Computed values

Crystal	Space group	System	measured	Theory	Remark	Result
Ti3VB4	Pm, No. 6	-	-	DFT-PBE	-	volume 10.2 Å³/atom
perovskite BaSnO3	-	+2% isotropic strain within the (111) plane	unstrained BaSnO3 (Pm-3m): volume = 13.87 Å³/atom (diffraction)	DFT-PBEsol	-	volume 14.4 Å³/atom
Zn2Cd2Se3Te	Pmm2, No. 25	-	-	DFT-PBE	without LO-TO splitting	highest Γ-point phonon frequency 196 cm-1
Mo4CP2	P-62m	-	-	DFT-PBE	-	formation energy from the elements -0.41 eV/atom
B2Al3P2As3	Imm2, No. 44	-	-	revPBE+D3(BJ)	-	CBM effective mass 0.36 m_e
HfZrO4	I-4m2, No. 119	-	-	MACE-MPA-0 (machine-learned potential)	-	volume 14.6 Å³/atom
W2TiRuO8	P2/m, No. 10	+2% isotropic strain within the (001) plane	-	DFT-PBE	-	maximum first-shell Ru–neighbour separation r_max 2.067 Å; lattice strain perpendicular to the (001) planes -2.538 %
SrCr2Al9	P6/mmm, No. 191	-	-	DFT-PBE	-	maximum spin magnetic moment on a single atom 0.000 μB
TaMnB2	Amm2	-	-	PET-OMat-S (machine-learned potential)	-	shear modulus (VRH average) 176.1 GPa; Hill Young's modulus EH 427.1 GPa; Voigt-Reuss-Hill Poisson ratio ν_VRH 0.213; isotropic aggregate VP 6.731 km s⁻¹; polycrystalline transverse sound velocity 4.066 km s⁻¹; Debye temperature ΘD from the average sound velocity 620.4 K
CoB	Pnma, No. 62	-0.75% isotropic strain within the (001) plane	CoB (Pnma): a = 5.247, b = 3.045, c = 3.954 Å (Guinier powder XRD, on the paper's own axes); unstrained CoB (orthorhombic, Pnma): density = 7.32 g/cm³	DFT-PBEsol	-	lattice parameter a 5.040 Å; b lattice parameter 3.027 Å; cell length c 3.909 Å; crystal density 7.769 g/cm3; avg. NN distance rNN 1.948 Å; shortest Co nearest-neighbour distance 2.058 Å
Al2PAs	P-4m2, No. 115	-	-	DFT (LDA)	-	crystal density 3.150 g/cm3; avg. NN distance rNN 2.379 Å; lattice parameter a 3.906 Å; cell length c 5.524 Å; mean distance between the aluminum site and the 4 closest atoms 2.392 Å
MgEuCoAl3	Pmma, No. 51	-	-	PBE+U	-	volume 19.3 Å³/atom
Sn3HfF10	Pmmm, No. 47	P = 12 GPa	-	PBE0@PBE	-	calculated energy band gap 3.84 eV
FeAlF5	Immm	-	-	PBE+U	-	maximum spin magnetic moment on a single atom 3.388 μB
smithsonite (ZnCO3)	-	-	-	HSE06@PBE	-	calculated energy band gap 5.84 eV
NbWO5	Amm2, No. 38	-	-	DFT (LDA)	doubtful: this method may have relaxed the cell to another structure than the given one	volume 13.1 Å³/atom
Hg6SeTe5	Cmmm, No. 65	-	-	DFT-r2SCAN	-	crystal density 9.625 g/cm3; avg. NN distance rNN 2.967 Å; lattice parameter a 6.058 Å; b lattice parameter 18.06 Å; cell length c 6.057 Å; mean distance between the mercury site and the 6 closest atoms 3.023 Å
Ti2TaNbAl12	Pmmm, No. 47	+2% uniaxial deformation along [100]	-	SevenNet-l3i5 (machine-learned potential)	-	volume 16.0 Å³/atom
SnSi5C4Ge2	Cm, No. 8	+2.25% isotropic strain within the (010) plane	-	DFT-r2SCAN	-	volume 14.8 Å³/atom
TiNbRu4IrAl3	Amm2, No. 38	-	-	PET-OMat-S (machine-learned potential)	-	volume 14.4 Å³/atom
Sn2SSe	Amm2	-	-	rVV10	-	crystal density 5.394 g/cm3; avg. NN distance rNN 2.694 Å; lattice parameter a 4.266 Å; b lattice parameter 4.244 Å; cell length c 11.85 Å; mean distance between the tin site and the 5 closest atoms 2.952 Å
Ga3Al2Sb5	R3m, No. 160	-	-	vdW-DF2	-	formation energy from the elements -0.25 eV/atom
SnSi2	C2/m	-	-	GFN1-xTB (tight binding)	-	volume 23.7 Å³/atom
GeSiO4	F-43m	-	-	MACE-MPA-0 (machine-learned potential)	-	B0 128 GPa